{"formula": "fluorite-type CoSi₂", "case": "(111) surface, film 9.3 angstroms in thickness", "xc": "DFT (LDA)", "density of states within about 0.2 eV of the Fermi level [states/eV per atom]": 0.714}
{"formula": "orthorhombic NbW₂MoSe₈ (niobium tungsten molybdenum selenide)", "sg": "Pmm2", "case": "neutral Se monovacancy (next to 2 Mo and 1 W), 24-atom cell, chemical potentials of the pure elements", "xc": "PET-MAD-S 1.6 (machine-learned potential)", "remark": "doubtful: it includes the strain energy of another functional's geometry", "formation energy [eV]": 3.16}
{"formula": "cubic CdO (cadmium oxide)", "sg": "F4̄3m", "case": "(110) surface, film 7.2 angstroms in thickness", "xc": "DFT-PBEsol", "ionization energy [eV]": 5.82}
{"formula": "trigonal Pd-Ni compound PdNi₂", "sg": "P3̄m1", "case": "(101̄0) surface, film 9.1 angstroms in thickness", "xc": "DFT (r2SCAN)", "density of states within about 0.2 eV of the Fermi level [states/eV per atom]": 0.966, "spin polarisation near the Fermi level [%]": -67.18, "largest spin moment on one atom [μB]": 0.946}
{"formula": "ScGaAl2O6", "sg": "R3", "xc": "SevenNet-0 (machine-learned potential)", "shear modulus (Hill average) [GPa]": 89.31, "Young's modulus (Hill average) [GPa]": 227.4, "elastic constant C11 [GPa]": 344.5, "elastic constant C12 [GPa]": 146.9, "elastic constant C13 [GPa]": 74.46, "elastic constant C33 [GPa]": 257.6}
{"formula": "trigonal ordered Zn₀.₂₅Cd₀.₇₅Se₀.₅Te₀.₅", "sg": "P3m1", "case": "Al dopant on a Cd site (next to 4 Te), substituted fraction x = 1/12", "xc": "PW91", "calculated widest gap near the Fermi level [eV]": 0.242, "calculated gap between filled and empty levels [eV]": 0.000}
{"formula": "rhombohedral AgBiS₂ (silver bismuth sulfide)", "sg": "R3̄m", "case": "(112̄0) surface, film 6.2 angstroms in thickness", "xc": "hybrid DFT (HSE06)", "calculated band gap [eV]": 1.29, "experiment": "bulk AgBiS2 (alloy, Fm-3m): band gap = 0.79 eV (photothermal deflection spectroscopy)"}
{"formula": "tetragonal Al", "sg": "I4/mmm", "xc": "DFT-PBEsol", "density [g/cm³]": 2.763, "mean distance from Al to its 12 nearest neighbours [Å]": 2.841, "experiment": "Al (Fm-3m): density = 2.698 g/cm³ (at STP)"}
{"formula": "η-AuSn₄", "sg": "Ccce", "xc": "DFT-PBEsol", "volume [Å³/atom]": 24.9, "experiment": "AuSn4 (Aea2): volume = 24.84 Å³/atom (diffraction)"}
{"formula": "zinc-blende SiGe", "sg": "F-43m", "xc": "DFT (r2SCAN)", "calculated widest gap near the Fermi level [eV]": 0.783, "calculated gap between filled and empty levels [eV]": 0.783, "experiment": "Si0.5Ge0.5 (alloy, amorphous): optical gap = 1.43 eV (film, hydrogenated a-Si,Ge:H, about 50 at.% Ge, magnetron sputtered, Tauc plot)"}
{"formula": "orthorhombic InAlAsBi", "sg": "Pmm2", "case": "neutral Bi-on-Al antisite defect, 32-atom cell, chemical potentials of the pure elements", "xc": "vdW-DF-cx", "remark": "doubtful: it includes the strain energy of another functional's geometry", "formation energy [eV]": 1.42}
{"formula": "rutile-type SiO₂", "case": "(001) surface, film 5.4 angstroms in thickness", "xc": "DFT-PBE", "electron affinity [eV]": 3.54, "experiment": "SiO2 (phase not stated): electron affinity = 0.9 eV"}